Calculated properties

| Compound | Space group | experiment | Functional | Remark | Result |
|---|---|---|---|---|---|
| tetragonal Ga4SiSb2Te | I-42m | - | r²SCAN+rVV10 | - | lattice thermal conductivity along a at 300 K by the Boltzmann equation in r2SCAN 13.62 W/(m K); lattice thermal conductivity along b at 300 K by the Boltzmann equation in r2SCAN 13.62 W/(m K); lattice thermal conductivity along c at 300 K by the Boltzmann equation in r2SCAN 11.92 W/(m K); free path beyond which half of the heat is carried at 300 K by the Boltzmann equation in r2SCAN 140.0 nm; mean lattice thermal conductivity with one isotope of each element at 300 K by the Boltzmann equation in r2SCAN 13.37 W/(m K); share of the heat-carrying phonons' scattering that is by four-phonon collisions at 300 K by the Boltzmann equation in r2SCAN 11.8 % |
| orthorhombic BiMnS2Cl | Pnma | - | r²SCAN | without scattering by spins | lattice thermal conductivity along a at 300 K by the Boltzmann equation in r2SCAN 1.20 W/(m K); lattice thermal conductivity along b at 300 K by the Boltzmann equation in r2SCAN 2.03 W/(m K); lattice thermal conductivity along c at 300 K by the Boltzmann equation in r2SCAN 0.92 W/(m K); mean lattice thermal conductivity with one isotope of each element at 300 K by the Boltzmann equation in r2SCAN 1.39 W/(m K); lattice thermal conductivity in its best direction at 300 K by the Boltzmann equation in r2SCAN 2.03 W/(m K) |
| tetragonal LaOF | P4/nmm | - | r²SCAN | - | lattice thermal conductivity along a at 300 K by the Boltzmann equation in r2SCAN 8.40 W/(m K); lattice thermal conductivity along b at 300 K by the Boltzmann equation in r2SCAN 8.40 W/(m K); lattice thermal conductivity along c at 300 K by the Boltzmann equation in r2SCAN 4.78 W/(m K); free path beyond which half of the heat is carried at 300 K by the Boltzmann equation in r2SCAN 16.3 nm; mean lattice thermal conductivity with one isotope of each element at 300 K by the Boltzmann equation in r2SCAN 7.20 W/(m K); share of the heat-carrying phonons' scattering that is by four-phonon collisions at 300 K by the Boltzmann equation in r2SCAN 6.0 % |
| Mg2SnSe4 | Pnma | - | r²SCAN+rVV10 | - | lattice thermal conductivity along a at 300 K by the Boltzmann equation in r2SCAN 1.46 W/(m K); lattice thermal conductivity along b at 300 K by the Boltzmann equation in r2SCAN 2.26 W/(m K); lattice thermal conductivity along c at 300 K by the Boltzmann equation in r2SCAN 2.79 W/(m K); free path beyond which half of the heat is carried at 300 K by the Boltzmann equation in r2SCAN 37.7 nm; mean lattice thermal conductivity with one isotope of each element at 300 K by the Boltzmann equation in r2SCAN 2.20 W/(m K); share of the heat-carrying phonons' scattering that is by four-phonon collisions at 300 K by the Boltzmann equation in r2SCAN 6.0 % |
| rhombohedral PbSb2Te4 | R-3m | - | r²SCAN+rVV10 | - | lattice thermal conductivity along a at 300 K by the Boltzmann equation in r2SCAN 1.32 W/(m K); lattice thermal conductivity along b at 300 K by the Boltzmann equation in r2SCAN 1.32 W/(m K); lattice thermal conductivity along c at 300 K by the Boltzmann equation in r2SCAN 0.56 W/(m K); free path beyond which half of the heat is carried at 300 K by the Boltzmann equation in r2SCAN 8.8 nm; mean lattice thermal conductivity with one isotope of each element at 300 K by the Boltzmann equation in r2SCAN 1.07 W/(m K); share of the heat-carrying phonons' scattering that is by four-phonon collisions at 300 K by the Boltzmann equation in r2SCAN 10.8 % |
| Cu2CdSnTe3S | Cm | - | r²SCAN | - | lattice thermal conductivity along a at 300 K by the Boltzmann equation in r2SCAN 4.38 W/(m K); lattice thermal conductivity along b at 300 K by the Boltzmann equation in r2SCAN 3.96 W/(m K); lattice thermal conductivity along c at 300 K by the Boltzmann equation in r2SCAN 3.72 W/(m K); free path beyond which half of the heat is carried at 300 K by the Boltzmann equation in r2SCAN 106.2 nm; mean lattice thermal conductivity with one isotope of each element at 300 K by the Boltzmann equation in r2SCAN 3.95 W/(m K); share of the heat-carrying phonons' scattering that is by four-phonon collisions at 300 K by the Boltzmann equation in r2SCAN 15.2 % |
| tetragonal In2TeS4 | I4/m | - | r²SCAN | - | lattice thermal conductivity along a at 300 K by the Boltzmann equation in r2SCAN 3.90 W/(m K); lattice thermal conductivity along b at 300 K by the Boltzmann equation in r2SCAN 3.90 W/(m K); lattice thermal conductivity along c at 300 K by the Boltzmann equation in r2SCAN 4.68 W/(m K); free path beyond which half of the heat is carried at 300 K by the Boltzmann equation in r2SCAN 57.7 nm; mean lattice thermal conductivity with one isotope of each element at 300 K by the Boltzmann equation in r2SCAN 4.18 W/(m K); share of the heat-carrying phonons' scattering that is by four-phonon collisions at 300 K by the Boltzmann equation in r2SCAN 9.6 % |
| tetragonal Al2MoO6 | P4_2/mnm | - | r²SCAN | - | lattice thermal conductivity along a at 300 K by the Boltzmann equation in r2SCAN 12.04 W/(m K); lattice thermal conductivity along b at 300 K by the Boltzmann equation in r2SCAN 12.04 W/(m K); lattice thermal conductivity along c at 300 K by the Boltzmann equation in r2SCAN 9.79 W/(m K); free path beyond which half of the heat is carried at 300 K by the Boltzmann equation in r2SCAN 31.1 nm; mean lattice thermal conductivity with one isotope of each element at 300 K by the Boltzmann equation in r2SCAN 11.50 W/(m K); share of the heat-carrying phonons' scattering that is by four-phonon collisions at 300 K by the Boltzmann equation in r2SCAN 4.5 % |
| orthorhombic K3SbS4 | - | - | r²SCAN+rVV10 | - | lattice thermal conductivity along a at 300 K by the Boltzmann equation in r2SCAN 0.40 W/(m K); lattice thermal conductivity along b at 300 K by the Boltzmann equation in r2SCAN 0.45 W/(m K); lattice thermal conductivity along c at 300 K by the Boltzmann equation in r2SCAN 0.48 W/(m K); free path beyond which half of the heat is carried at 300 K by the Boltzmann equation in r2SCAN 1.7 nm; mean lattice thermal conductivity with one isotope of each element at 300 K by the Boltzmann equation in r2SCAN 0.45 W/(m K); share of the heat-carrying phonons' scattering that is by four-phonon collisions at 300 K by the Boltzmann equation in r2SCAN 26.0 % |
| monoclinic Sc4GeTe4 | C2/m | - | r²SCAN | without scattering by electrons | lattice thermal conductivity along a at 300 K by the Boltzmann equation in r2SCAN 3.88 W/(m K); lattice thermal conductivity along b at 300 K by the Boltzmann equation in r2SCAN 6.25 W/(m K); lattice thermal conductivity along c at 300 K by the Boltzmann equation in r2SCAN 3.81 W/(m K); mean lattice thermal conductivity with one isotope of each element at 300 K by the Boltzmann equation in r2SCAN 4.74 W/(m K); lattice thermal conductivity in its best direction at 300 K by the Boltzmann equation in r2SCAN 6.25 W/(m K) |
| rhombohedral CdIn4P4Se | R3m | - | r²SCAN+rVV10 | - | lattice thermal conductivity along a at 300 K by the Boltzmann equation in r2SCAN 14.85 W/(m K); lattice thermal conductivity along b at 300 K by the Boltzmann equation in r2SCAN 14.85 W/(m K); lattice thermal conductivity along c at 300 K by the Boltzmann equation in r2SCAN 7.95 W/(m K); free path beyond which half of the heat is carried at 300 K by the Boltzmann equation in r2SCAN 98.8 nm; mean lattice thermal conductivity with one isotope of each element at 300 K by the Boltzmann equation in r2SCAN 12.70 W/(m K); share of the heat-carrying phonons' scattering that is by four-phonon collisions at 300 K by the Boltzmann equation in r2SCAN 23.6 % |
| orthorhombic SiSe | Cmc2_1 | - | r²SCAN+D4 | - | lattice thermal conductivity along a at 300 K by the Boltzmann equation in r2SCAN 15.09 W/(m K); lattice thermal conductivity along b at 300 K by the Boltzmann equation in r2SCAN 1.14 W/(m K); lattice thermal conductivity along c at 300 K by the Boltzmann equation in r2SCAN 13.92 W/(m K); share of the heat-carrying phonons' scattering that is by four-phonon collisions at 300 K by the Boltzmann equation in r2SCAN 16.5 %; free path beyond which half of the heat is carried at 300 K by the Boltzmann equation in r2SCAN 21.9 nm; mean lattice thermal conductivity with one isotope of each element at 300 K by the Boltzmann equation in r2SCAN 10.41 W/(m K) |
| chalcopyrite BeSnAs2 | - | - | r²SCAN+rVV10 | - | lattice thermal conductivity along a at 300 K by the Boltzmann equation in r2SCAN 26.34 W/(m K); lattice thermal conductivity along b at 300 K by the Boltzmann equation in r2SCAN 26.34 W/(m K); lattice thermal conductivity along c at 300 K by the Boltzmann equation in r2SCAN 23.02 W/(m K); free path beyond which half of the heat is carried at 300 K by the Boltzmann equation in r2SCAN 241.8 nm; mean lattice thermal conductivity with one isotope of each element at 300 K by the Boltzmann equation in r2SCAN 26.94 W/(m K); share of the heat-carrying phonons' scattering that is by four-phonon collisions at 300 K by the Boltzmann equation in r2SCAN 8.0 % |
| orthorhombic Y2SeS2 | Immm | - | r²SCAN+rVV10 | - | lattice thermal conductivity along a at 300 K by the Boltzmann equation in r2SCAN 11.07 W/(m K); lattice thermal conductivity along b at 300 K by the Boltzmann equation in r2SCAN 8.47 W/(m K); lattice thermal conductivity along c at 300 K by the Boltzmann equation in r2SCAN 5.42 W/(m K); free path beyond which half of the heat is carried at 300 K by the Boltzmann equation in r2SCAN 30.5 nm; mean lattice thermal conductivity with one isotope of each element at 300 K by the Boltzmann equation in r2SCAN 8.41 W/(m K); share of the heat-carrying phonons' scattering that is by four-phonon collisions at 300 K by the Boltzmann equation in r2SCAN 16.0 % |
| orthorhombic SnS | Pnma | thermal conductivity = 3.03 W/(m K) (single crystal, 298 K, lattice part, before Se alloying), thermal conductivity = 1.23 W/(m K) (polycrystal, 295 K, less the electrons' part, laser flash) | r²SCAN+rVV10 | - | lattice thermal conductivity along a at 300 K by the Boltzmann equation in r2SCAN 1.43 W/(m K); lattice thermal conductivity along b at 300 K by the Boltzmann equation in r2SCAN 4.19 W/(m K); lattice thermal conductivity along c at 300 K by the Boltzmann equation in r2SCAN 1.79 W/(m K); free path beyond which half of the heat is carried at 300 K by the Boltzmann equation in r2SCAN 12.6 nm; mean lattice thermal conductivity with one isotope of each element at 300 K by the Boltzmann equation in r2SCAN 2.52 W/(m K); share of the heat-carrying phonons' scattering that is by four-phonon collisions at 300 K by the Boltzmann equation in r2SCAN 10.5 % |
| rhombohedral Ho6NpO12 | R-3 | - | r²SCAN | without scattering by spins | lattice thermal conductivity along a at 300 K by the Boltzmann equation in r2SCAN 4.45 W/(m K); lattice thermal conductivity along b at 300 K by the Boltzmann equation in r2SCAN 4.45 W/(m K); lattice thermal conductivity along c at 300 K by the Boltzmann equation in r2SCAN 5.54 W/(m K); mean lattice thermal conductivity with one isotope of each element at 300 K by the Boltzmann equation in r2SCAN 4.81 W/(m K); lattice thermal conductivity in its best direction at 300 K by the Boltzmann equation in r2SCAN 5.54 W/(m K) |
| zinc blende BePo | F-43m | - | r²SCAN+rVV10 | - | lattice thermal conductivity along a at 300 K by the Boltzmann equation in r2SCAN 53.77 W/(m K); lattice thermal conductivity along b at 300 K by the Boltzmann equation in r2SCAN 53.77 W/(m K); lattice thermal conductivity along c at 300 K by the Boltzmann equation in r2SCAN 53.77 W/(m K); free path beyond which half of the heat is carried at 300 K by the Boltzmann equation in r2SCAN 165.9 nm; mean lattice thermal conductivity with one isotope of each element at 300 K by the Boltzmann equation in r2SCAN 53.77 W/(m K); share of the heat-carrying phonons' scattering that is by four-phonon collisions at 300 K by the Boltzmann equation in r2SCAN 13.0 % |
| rhombohedral Th3N4 | R-3m | - | r²SCAN+rVV10 | - | lattice thermal conductivity along a at 300 K by the Boltzmann equation in r2SCAN 6.92 W/(m K); lattice thermal conductivity along b at 300 K by the Boltzmann equation in r2SCAN 6.92 W/(m K); lattice thermal conductivity along c at 300 K by the Boltzmann equation in r2SCAN 5.27 W/(m K); free path beyond which half of the heat is carried at 300 K by the Boltzmann equation in r2SCAN 30.9 nm; mean lattice thermal conductivity with one isotope of each element at 300 K by the Boltzmann equation in r2SCAN 6.37 W/(m K); share of the heat-carrying phonons' scattering that is by four-phonon collisions at 300 K by the Boltzmann equation in r2SCAN 8.3 % |
| tetragonal In2GeSe | I-42d | - | r²SCAN | - | lattice thermal conductivity along a at 300 K by the Boltzmann equation in r2SCAN 6.16 W/(m K); lattice thermal conductivity along b at 300 K by the Boltzmann equation in r2SCAN 6.16 W/(m K); lattice thermal conductivity along c at 300 K by the Boltzmann equation in r2SCAN 5.99 W/(m K); free path beyond which half of the heat is carried at 300 K by the Boltzmann equation in r2SCAN 110.2 nm; mean lattice thermal conductivity with one isotope of each element at 300 K by the Boltzmann equation in r2SCAN 6.16 W/(m K); share of the heat-carrying phonons' scattering that is by four-phonon collisions in r2SCAN at 300 K 17.3 % |
| chalcopyrite AgGaS2 | I-42d | thermal conductivity = 1.5 W/(m K) (in the basal plane, 293 K), thermal conductivity = 1.4 W/(m K) (along c, 300 K) | r²SCAN | - | lattice thermal conductivity along a at 300 K by the Boltzmann equation in r2SCAN 1.09 W/(m K); lattice thermal conductivity along b at 300 K by the Boltzmann equation in r2SCAN 1.09 W/(m K); lattice thermal conductivity along c at 300 K by the Boltzmann equation in r2SCAN 0.94 W/(m K); free path beyond which half of the heat is carried at 300 K by the Boltzmann equation in r2SCAN 12.8 nm; mean lattice thermal conductivity with one isotope of each element at 300 K by the Boltzmann equation in r2SCAN 1.04 W/(m K); share of the heat-carrying phonons' scattering that is by four-phonon collisions at 300 K by the Boltzmann equation in r2SCAN 32.1 % |
| ilmenite NaBiO3 | R-3 | - | r²SCAN | - | lattice thermal conductivity along a at 300 K by the Boltzmann equation in r2SCAN 6.53 W/(m K); lattice thermal conductivity along b at 300 K by the Boltzmann equation in r2SCAN 6.53 W/(m K); lattice thermal conductivity along c at 300 K by the Boltzmann equation in r2SCAN 2.42 W/(m K); free path beyond which half of the heat is carried at 300 K by the Boltzmann equation in r2SCAN 33.3 nm; mean lattice thermal conductivity with one isotope of each element at 300 K by the Boltzmann equation in r2SCAN 5.17 W/(m K); share of the heat-carrying phonons' scattering that is by four-phonon collisions at 300 K by the Boltzmann equation in r2SCAN 8.0 % |
| cubic Mg3ZnO4 | Pm-3m | - | r²SCAN | - | lattice thermal conductivity along a at 300 K by the Boltzmann equation in r2SCAN 22.95 W/(m K); lattice thermal conductivity along b at 300 K by the Boltzmann equation in r2SCAN 22.95 W/(m K); lattice thermal conductivity along c at 300 K by the Boltzmann equation in r2SCAN 22.95 W/(m K); free path beyond which half of the heat is carried at 300 K by the Boltzmann equation in r2SCAN 144.8 nm; mean lattice thermal conductivity with one isotope of each element at 300 K by the Boltzmann equation in r2SCAN 23.83 W/(m K); share of the heat-carrying phonons' scattering that is by four-phonon collisions at 300 K by the Boltzmann equation in r2SCAN 9.1 % |
| tetragonal Cd5TeS4 | I-4m2 | - | r²SCAN+rVV10 | - | lattice thermal conductivity along a at 300 K by the Boltzmann equation in r2SCAN 3.99 W/(m K); lattice thermal conductivity along b at 300 K by the Boltzmann equation in r2SCAN 3.99 W/(m K); lattice thermal conductivity along c at 300 K by the Boltzmann equation in r2SCAN 2.46 W/(m K); free path beyond which half of the heat is carried at 300 K by the Boltzmann equation in r2SCAN 29.8 nm; mean lattice thermal conductivity with one isotope of each element at 300 K by the Boltzmann equation in r2SCAN 3.55 W/(m K); share of the heat-carrying phonons' scattering that is by four-phonon collisions in r2SCAN with dispersion forces at 300 K 28.9 % |
| monoclinic Cu2CdSiSe3S | Cm | - | r²SCAN | - | lattice thermal conductivity along a at 300 K by the Boltzmann equation in r2SCAN 3.49 W/(m K); lattice thermal conductivity along b at 300 K by the Boltzmann equation in r2SCAN 3.28 W/(m K); lattice thermal conductivity along c at 300 K by the Boltzmann equation in r2SCAN 3.14 W/(m K); free path beyond which half of the heat is carried at 300 K by the Boltzmann equation in r2SCAN 141.0 nm; mean lattice thermal conductivity with one isotope of each element at 300 K by the Boltzmann equation in r2SCAN 3.26 W/(m K); share of the heat-carrying phonons' scattering that is by four-phonon collisions at 300 K by the Boltzmann equation in r2SCAN 14.5 % |
| rhombohedral CaCN2 | R-3m | - | r²SCAN | - | lattice thermal conductivity along a at 300 K by the Boltzmann equation in r2SCAN 15.57 W/(m K); lattice thermal conductivity along b at 300 K by the Boltzmann equation in r2SCAN 15.57 W/(m K); lattice thermal conductivity along c at 300 K by the Boltzmann equation in r2SCAN 16.11 W/(m K); free path beyond which half of the heat is carried at 300 K by the Boltzmann equation in r2SCAN 23.8 nm; mean lattice thermal conductivity with one isotope of each element at 300 K by the Boltzmann equation in r2SCAN 15.96 W/(m K); share of the heat-carrying phonons' scattering that is by four-phonon collisions at 300 K by the Boltzmann equation in r2SCAN 39.3 % |
| orthorhombic BiInTe | Pnma | - | r²SCAN+rVV10 | - | lattice thermal conductivity along a at 300 K by the Boltzmann equation in r2SCAN 1.86 W/(m K); lattice thermal conductivity along b at 300 K by the Boltzmann equation in r2SCAN 4.19 W/(m K); lattice thermal conductivity along c at 300 K by the Boltzmann equation in r2SCAN 1.15 W/(m K); free path beyond which half of the heat is carried at 300 K by the Boltzmann equation in r2SCAN 49.2 nm; mean lattice thermal conductivity with one isotope of each element at 300 K by the Boltzmann equation in r2SCAN 2.41 W/(m K); share of the heat-carrying phonons' scattering that is by four-phonon collisions at 300 K by the Boltzmann equation in r2SCAN 11.0 % |
| zinc blende GeSi | F-43m | - | r²SCAN | - | lattice thermal conductivity along a at 300 K by the Boltzmann equation in r2SCAN 135.14 W/(m K); lattice thermal conductivity along b at 300 K by the Boltzmann equation in r2SCAN 135.14 W/(m K); lattice thermal conductivity along c at 300 K by the Boltzmann equation in r2SCAN 135.14 W/(m K); free path beyond which half of the heat is carried at 300 K by the Boltzmann equation in r2SCAN 878.6 nm; mean lattice thermal conductivity with one isotope of each element at 300 K by the Boltzmann equation in r2SCAN 204.19 W/(m K); share of the heat-carrying phonons' scattering that is by four-phonon collisions at 300 K by the Boltzmann equation in r2SCAN 11.7 % |
| MgNb4O10 | P1 | - | r²SCAN | - | lattice thermal conductivity along a at 300 K by the Boltzmann equation in r2SCAN 6.36 W/(m K); lattice thermal conductivity along b at 300 K by the Boltzmann equation in r2SCAN 6.65 W/(m K); lattice thermal conductivity along c at 300 K by the Boltzmann equation in r2SCAN 5.31 W/(m K); free path beyond which half of the heat is carried at 300 K by the Boltzmann equation in r2SCAN 47.1 nm; mean lattice thermal conductivity with one isotope of each element at 300 K by the Boltzmann equation in r2SCAN 6.06 W/(m K); share of the heat-carrying phonons' scattering that is by four-phonon collisions at 300 K by the Boltzmann equation in r2SCAN 4.0 % |
| rhombohedral AlSiP | R3m | - | r²SCAN | - | lattice thermal conductivity along a at 300 K by the Boltzmann equation in r2SCAN 90.11 W/(m K); lattice thermal conductivity along b at 300 K by the Boltzmann equation in r2SCAN 90.11 W/(m K); lattice thermal conductivity along c at 300 K by the Boltzmann equation in r2SCAN 68.81 W/(m K); free path beyond which half of the heat is carried at 300 K by the Boltzmann equation in r2SCAN 216.9 nm; mean lattice thermal conductivity with one isotope of each element at 300 K by the Boltzmann equation in r2SCAN 84.30 W/(m K); share of the heat-carrying phonons' scattering that is by four-phonon collisions at 300 K by the Boltzmann equation in r2SCAN 7.3 % |
| tetragonal CuGa5Te8 | P-42m | - | r²SCAN+rVV10 | - | lattice thermal conductivity along a at 300 K by the Boltzmann equation in r2SCAN 5.10 W/(m K); lattice thermal conductivity along b at 300 K by the Boltzmann equation in r2SCAN 5.10 W/(m K); lattice thermal conductivity along c at 300 K by the Boltzmann equation in r2SCAN 3.94 W/(m K); free path beyond which half of the heat is carried at 300 K by the Boltzmann equation in r2SCAN 73.3 nm; mean lattice thermal conductivity with one isotope of each element at 300 K by the Boltzmann equation in r2SCAN 4.81 W/(m K); share of the heat-carrying phonons' scattering that is by four-phonon collisions at 300 K by the Boltzmann equation in r2SCAN 8.8 % |
| monoclinic Na2ZnGeO4 | Pc | - | r²SCAN+rVV10 | - | lattice thermal conductivity along a at 300 K by the Boltzmann equation in r2SCAN 6.63 W/(m K); lattice thermal conductivity along b at 300 K by the Boltzmann equation in r2SCAN 4.97 W/(m K); lattice thermal conductivity along c at 300 K by the Boltzmann equation in r2SCAN 7.40 W/(m K); free path beyond which half of the heat is carried at 300 K by the Boltzmann equation in r2SCAN 55.1 nm; mean lattice thermal conductivity with one isotope of each element at 300 K by the Boltzmann equation in r2SCAN 6.43 W/(m K); share of the heat-carrying phonons' scattering that is by four-phonon collisions at 300 K by the Boltzmann equation in r2SCAN 10.2 % |
| tetragonal Mg2HgCdS4 | I-42m | - | r²SCAN+rVV10 | - | lattice thermal conductivity along a at 300 K by the Boltzmann equation in r2SCAN 4.33 W/(m K); lattice thermal conductivity along b at 300 K by the Boltzmann equation in r2SCAN 4.33 W/(m K); lattice thermal conductivity along c at 300 K by the Boltzmann equation in r2SCAN 1.90 W/(m K); free path beyond which half of the heat is carried at 300 K by the Boltzmann equation in r2SCAN 14.4 nm; mean lattice thermal conductivity with one isotope of each element at 300 K by the Boltzmann equation in r2SCAN 3.58 W/(m K); share of the heat-carrying phonons' scattering that is by four-phonon collisions at 300 K by the Boltzmann equation in r2SCAN 25.2 % |